Simulation summary

| Formula | Space group | System | Method | Remark | Result | expt. |
|---|---|---|---|---|---|---|
| SrAg2Ga intermetallic | No. 166 | - | rSCAN | doubtful: it includes the strain energy of another functional's geometry | formation energy -0.26 eV per atom | - |
| Ni | Fm-3m | -0.75% biaxial strain in the (111) plane | DFT-PBEsol | - | net magnetization 0.59 μ_B/atom | unstrained Ni (Fm-3m): saturation moment per atom 0.616 μB (extrapolated to 0 K) |
| NaLaZr2O6 | Fm-3m | - | DFT-PBE | - | formation energy -3.08 eV per atom | - |
| ordered Hf0.5Zr0.5NI | - | freestanding sheet | DFT (LDA) | doubtful | E_vac − E_VBM 5.09 eV | - |
| Co2PtNiSi4 (cobalt platinum nickel silicide) | No. 6 | (001) plane strained biaxially by -3% | DFT-PBE | - | near-Fermi-level density of states (DOS, window half-width ≈ 0.2 eV) 0.250 states/eV per atom | - |
| InGa5P2As4 | Pm | - | DFT-PBEsol | - | electron band mass 0.04 m₀ | - |
| ordered As2S1.5Se1.5 | - | freestanding sheet | DFT-HSE06 | - | E_vac − E_VBM 5.85 eV | - |
| CoPd | P4/mmm | spins alternating (110) planes | DFT-PBE | - | volume 13.3 A^3/atom | - |
| ordered Sc0.5Ga0.5N | No. 156 | (11-20) plane strained biaxially by -1% | DFT-PBE | - | a 3.374 angstrom; c 5.260 angstrom; D_calc 4.528 g/cm³; average nearest-neighbor distance ⟨dNN⟩ 1.997 angstrom; shortest bond length from N to its first coordination sphere 1.959 angstrom; longest N bond length in the first coordination shell 2.145 angstrom | - |
| ordered CdS0.5Se0.25Te0.25 | No. 8 | (001) plane strained biaxially by -3% | DFT-r2SCAN | - | a 15.48 angstrom; cell length b 4.206 angstrom; c 7.597 angstrom; D_calc 5.373 g/cm³; average nearest-neighbor distance ⟨dNN⟩ 2.585 angstrom; shortest bond length from Se to its first coordination sphere 2.628 angstrom | - |
| rock-salt CaS | Fm-3m | - | revPBE+D3(BJ) | - | static k value 10.9 | static permittivity 9.3 |
| DyFeNi4 | P-6m2 | - | DFT-PBEsol | - | a 4.827 angstrom; c 3.908 angstrom; D_calc 9.541 g/cm³; average nearest-neighbor distance ⟨dNN⟩ 2.463 angstrom | - |
| ordered Hf0.5Ti0.5TaSi4 | No. 6 | (001) plane strained biaxially by -1.2% | DFT-r2SCAN | - | volume 14.8 A^3/atom | - |
| Al6N5As | Cm | - | DFT-PBE | - | volume 12.3 A^3/atom | - |
| MoCoZn2 intermetallic | No. 123 | +6.75% shear, axes [001] and [110] | DFT-r2SCAN | - | net magnetization 0.45 μ_B/atom | - |
| KSrCO3F | No. 187 | (0001) plane strained biaxially by -2% | PET-OMat-S+D3(BJ) (machine-learned potential) | - | volume 15.7 A^3/atom | unstrained KSrCO3F (P-6m2): volume 16.07 Å³/atom (293 K, diffraction) |
| ordered Si0.5Ge0.5 | No. 44 | (100) plane strained biaxially by -1.5% | GFN1-xTB (tight binding) | - | strain energy 4.858 meV per atom; avg. in-plane stress (+ = tension) -2.249 GPa | - |
| YSc2In2N5 | R-3m | - | DFT-PBEsol | - | electron band mass 0.57 m₀ | - |
| FePd3 | Pmmm | - | PET-OMat-S (machine-learned potential) | - | formation energy -0.09 eV per atom | FePd3 (Pm-3m): formation enthalpy -63.99 kJ/mol, or -0.1658 eV/atom (high-temperature direct synthesis calorimetry) |
| ordered GeS0.375Se0.625 | No. 12 | - | PW91 | - | formation energy -0.28 eV per atom | - |
| CaPd5 intermetallic | No. 191 | (0001) plane strained biaxially by -0.8% | DFT-PBEsol | - | near-Fermi-level density of states (DOS, window half-width ≈ 0.2 eV) 0.843 states/eV per atom; strain energy 1.620 meV per atom; avg. in-plane stress (+ = tension) -1.902 GPa | - |
| GaAl2N3 (gallium aluminum nitride) | No. 71 | (001) in-plane biaxial strain of +2%, no out-of-plane cell relaxation | DFT-PBE | - | minimum optical phonon frequency ω_min at the Γ point (imaginary modes negative) 169.3 1/cm; average high-frequency dielectric constant 6.289; zero-frequency electronic refractive index (directional average) 2.508 | GaAl2N3 (alloy, P63mc): refractive index 2.176 (film, in the basal plane, prism coupling at 632.8 nm) |
| MgZnGe2O6 | R3 | - | DFT-PBE | - | volume 10.2 A^3/atom | - |
| SrHf3O6 (strontium hafnium oxide) | No. 123 | - | MACE-MPA-0 (machine-learned potential) | - | volume 13.9 A^3/atom | - |